First-principles data

PET-MAD-S 1.6 (machine-learned potential) run on Sn₂ZrN₄ (No. 6) finished: lowest optical phonon frequency at Γ (imaginary shown as negative) = 33.74 cm^-1
DFT-r2SCAN run on Si₇C (No. 215) finished: electronic density of states near the Fermi level (within about 0.2 eV) = 0.029 states/eV per atom
DFT-HSE06 run on Ga₂SeTe₂ (No. 166) finished: calculated VBM–CBM gap = 0.00 eV; vs experiment: Ga2SeTe2 (defect zincblende with ordered vacancy planes, F-43m): band gap = 1.22 eV (optical transmission and reflectance)
PET-OMat-S (machine-learned potential) run on PtPd2GaAl2 (Cmmm) finished: lowest optical phonon frequency at Γ (imaginary shown as negative) = 40.69 cm^-1
PET-OMat-S (machine-learned potential) run on CoZrSi₄ (No. 38) finished: lowest optical phonon frequency at Γ (imaginary shown as negative) = -32.31 cm^-1
SevenNet-l3i5 (machine-learned potential) run on ScHo₃N₄ (No. 221) (remark: not the ground state) finished: bulk modulus B = 170 GPa
DFT-r2SCAN run on HfZrGe2O8 (I-4), +0.75% biaxial strain in the (100) plane finished: calculated VBM–CBM gap = 4.63 eV
PET-OMat-S (machine-learned potential) run on Hf2N2S (P63/mmc), -4.5% biaxial strain in the (0001) plane finished: total energy per atom referenced to zero strain = 77.58 meV atom⁻¹, direction-averaged in-plane stress σ_ip (positive for tension) = -20.22 GPa
DFT (LDA) run on Sr2TiMnSe6 (Fm-3m) finished: ρ = 5.497 g/cm^3, nearest-neighbor distance averaged over all atoms = 2.597 angstrom, lattice parameter a = 9.685 angstrom, mean Se-site bond distance (CN = 2) = 2.421 angstrom
DFT-PBE run on LuCoNi4Pb (Pnma) finished: lattice parameter a = 8.025 angstrom, lattice parameter b = 4.872 angstrom, length of lattice vector c = 10.38 angstrom
LDA+U run on SbFeO₃ (No. 161) finished: calculated min. direct gap = 2.000 eV
DFT-PBEsol run on AgCuB₂C₂ (No. 164) finished: V/N = 9.7 A^3/atom
DFT-PBEsol run on cubic perovskite rubidium zinc fluoride, (110) plane strained biaxially by +1% (remark: without LO-TO splitting) finished: highest phonon wavenumber at q = 0 (without LO–TO splitting) = 374 cm^-1
DFT (LDA) run on In4NAs3 (Pmm2), -1% biaxial strain in the (010) plane finished: electronic density of states near the Fermi level (within about 0.2 eV) = 0.054 states/eV per atom, total energy per atom referenced to zero strain = 2.034 meV atom⁻¹, direction-averaged in-plane stress σ_ip (positive for tension) = -1.279 GPa
DFT-PBEsol run on WGeSi (No. 63), (010) plane strained biaxially by +2% finished: V/N = 14.6 A^3/atom
DFT (LDA) run on L10 iron platinum (No. 123), (001) plane strained biaxially by -1% finished: lowest optical phonon frequency at Γ (imaginary shown as negative) = 169.6 cm^-1
DFT-PBE run on InGa3As2Sb2 (Pm), +3.38% shear strain between [001] and [010] finished: total energy per atom referenced to zero strain = 3.067 meV atom⁻¹, τ = 1.015 GPa
RPBE run on ZrTiO4 (P-4m2) (remark: doubtful) finished: m_e* = 1.05 m_0
PBE+U run on Al₃NiGd (No. 62) finished: lattice parameter a = 8.186 angstrom, lattice parameter b = 4.069 angstrom, length of lattice vector c = 10.71 angstrom; vs experiment: a = 8.164 Å (polycrystal, X-ray powder diffraction, on the paper's own axes)
DFT-PBEsol run on YGa₂BN₄ (No. 8) finished: V/N = 11.3 A^3/atom
PET-OMat-S (machine-learned potential) run on Al₅Cu₄Ag (No. 12) finished: bulk modulus B = 101 GPa
PET-OMat-S (machine-learned potential) run on CuNiCo (No. 156) finished: lowest optical phonon frequency at Γ (imaginary shown as negative) = 108.0 cm^-1
rev-vdW-DF2 run on VHf₂Se₆ (No. 164) (remark: doubtful) finished: ΔH_f = -1.08 eV per atom
DFT-PBE run on ordered Zr₁.₅Ti₀.₅N (No. 38) finished: lattice parameter a = 3.238 angstrom, lattice parameter b = 7.658 angstrom, length of lattice vector c = 7.349 angstrom, ρ = 6.371 g/cm^3, nearest-neighbor distance averaged over all atoms = 2.190 angstrom
rigid-ion Morse (force field) run on ordered Mg₀.₇₅Zn₀.₂₅O (No. 166) finished: bulk modulus B = 173 GPa
DFT-PBEsol run on ScAlN2 (P4/mmm), +0.8% biaxial strain in the (110) plane finished: m_e* = 0.20 m_0
PET-MAD-S 1.6 (machine-learned potential) run on TiSiO₄ (titanium orthosilicate) (No. 65) (remark: without LO-TO splitting) finished: highest phonon wavenumber at q = 0 (without LO–TO splitting) = 867 cm^-1
DFT-PBEsol run on ScYCe₂O₆ (No. 156), [0001]–[11̄00] shear strain: +4.5% finished: largest atomic spin magnetic moment = 0.886 μ_B, total energy per atom referenced to zero strain = 6.269 meV atom⁻¹, τ = 3.364 GPa
DFT-PBE run on MoTaN₂ (No. 25), at the lattice parameters of TaNbN₂ finished: calculated VBM–CBM gap = 0.00 eV
DFT-HSE06 run on AlBNAs (No. 156) finished: calculated VBM–CBM gap = 0.00 eV
PET-OMat-S (machine-learned potential) run on CaF₂ (calcium fluoride) (No. 225), +3% axial strain in the [001] direction finished: total energy per atom referenced to zero strain = 5.325 meV atom⁻¹, uniaxial stress (tension positive) = 4.059 GPa
PW91 run on FeEu₃O (No. 221) (remark: doubtful) finished: electronic density of states near the Fermi level (within about 0.2 eV) = 1.831 states/eV per atom, spin polarization near the Fermi level = -32.78 %